Simulation summary

LiGaF3 in P-1, No. 2 | DFT-r2SCAN | magnetic moment 0.00 Bohr magnetons per atom
Sr2TaSbO6 in C2/m, No. 12 | DFT-r2SCAN | electronic dielectric constant 5.60 | lowest optical phonon frequency at Γ -183 cm⁻¹ | highest zone-centre vibrational frequency including the LO shift 753 cm⁻¹
NbRuP in Pnma, No. 62 | DFT-r2SCAN | volume 14.1 Å³/atom
BaPbS2 in Pm, No. 6 | r²SCAN+rVV10 | E_form -1.55 eV per atom
cubic RbBH4 in F-43m | DFT-r2SCAN | E_form -0.45 eV per atom; vs lab value: RbBH4 (Fm-3m): formation enthalpy = -59 kcal/mol
LiSrGaN2 in P21/c, No. 14 | r²SCAN+rVV10 | magnetic moment 0.00 Bohr magnetons per atom
Li2PoO3 in P-1, No. 2, spin polarisation off | DFT-r2SCAN | density 6.00 g/cm³ | cohesion energy 3.85 eV per atom
Cu3Sn in Pmmn | a learned potential, Reuss's bound at 300 K, on a structure that the potential relaxed and DFT didn't | K_R (300 K, MLIP) 115.4 GPa; vs lab value: bulk modulus = 113.8 GPa (ultrasonic pulse-echo)